[GFN1-xTB (tight binding)] ordered Sn0.25Ge0.75 (#115), -1% isotropic strain within the (100) plane: volume per atom = 26 Å3/atom
[GGA-PBEsol] rock-salt GeC: N(E) within ~0.2 eV of E_F = 0.421 states/eV per atom, Fermi velocity averaged over the Fermi surface = 6.986 10⁵ m/s, energy per atom referenced to the P3m1 structure = 783.3 meV per atom
[vdW-DF-C09] Ba-Al-In compound Ba3Al2In2 (#71): elastic Debye temperature θ_D = 157.7 K
[r2SCAN+D3(BJ)] copper cadmium tin oxide Cu2CdSnO4 (#107), pressurized to 15 GPa (remark: doubtful): minimum first-shell distance around Cd = 2.366 angstrom, distance from Cd to its farthest first-shell neighbor = 2.366 angstrom
[GGA-PBEsol] ZnHgSTe (Pmm2): unit-cell parameter a = 4.155 angstrom, unit-cell parameter b = 4.256 angstrom, lattice parameter c = 5.981 angstrom, density ρ = 6.684 g cm⁻³, average nearest-neighbor distance = 2.490 angstrom, minimum first-shell distance around S = 2.390 angstrom
[LDA] zinc oxide ZnO (#129): volume per atom = 11 Å3/atom; vs experiment: ZnO (P63mc): volume = 11.90 Å³/atom (293 K, diffraction)
[GGA-PBEsol] ordered Sc0.5Al0.25In0.25N (#25), -2.4% (001) biaxial strain, out-of-plane dimension fixed: average nearest-neighbor distance = 2.134 angstrom, minimum first-shell distance around N = 2.092 angstrom, distance from N to its farthest first-shell neighbor = 2.309 angstrom
[GGA-PBE] BaSiO3 (Amm2): volume per atom = 14 Å3/atom